First-principles data

indium nitride was studied in GGA-PBEsol, where its V/N equals 15.5 Å3/atom. In experiments on it, the volume is 15.39 Å³/atom (diffraction).

Within PET-MAD-S 1.6 (machine-learned potential), galena (PbS) (Fm-3m) (+1.2% biaxial strain in the (001) plane) is found to have a strain energy of 3.420 meV atom⁻¹ and a direction-averaged in-plane stress σ$_{ip}$ (positive for tension) of 1.629 GPa.